Q: What does r²SCAN give for B20 RuSi?
A: The volume is 13.0 Å³/atom.

Task: estimate the GGA-PBEsol result for Sn3As2 [Pn-3m] (at 1.5 GPa).
Answer: volume 29.0 Å³/atom

Task: estimate the GGA-PBE result for t-ZrO2.
Answer: volume 11.5 Å³/atom
Experimentally, ZrO2 (P42/nmc) has a volume of 11.13 Å³/atom (diffraction).

Task: estimate the PBE+U result for MnSeO4F [Pnma].
Answer: E_f -1.61 eV atom⁻¹

Task: estimate the r2SCAN+D3(BJ) result for AlBaSi [P-6m2] (-1% (0001) biaxial strain).
Answer: computed E_gap 0.00 eV

Q: What does DFT-LDA give for YAl5N6 [P4/mmm] (remark: doubtful)?
A: The direction-averaged hole mass mh (harmonic mean) is 0.190 m0.

Q: What does r²SCAN give for Sc5InN6 [Cmmm] (+2% biaxial strain in the (100) plane) (remark: doubtful)?
A: The direction-averaged hole mass mh (harmonic mean) is 0.370 m0 and the E_strained − E_unstrained is 11.06 meV atom⁻¹.

Task: estimate the PBE0@PBE result for ordered SnS1.75Se0.25 [R3m] (uniaxial strain ∥ [1-100]: +0.75%).
Answer: computed Eg^dir 2.443 eV

Task: estimate the vdW-DF2 result for InLiO2 [P4/mmm] (at 15 GPa).
Answer: volume 10.3 Å³/atom

Q: What does GGA-PBEsol give for ordered TiTa1.5Nb0.5N3 [P-6m2]?
A: The E_f is -1.47 eV atom⁻¹.

Q: What does PBE+U give for TaMnTlO4 [P4322]?
A: The maximum local spin moment is 4.630 μB.

Q: What does GGA-PBE give for ordered Cd0.5Zn0.5WO4 [P2] (+1.5% [001]/[010] shear strain)?
A: The average electron effective mass is 1.66 m0.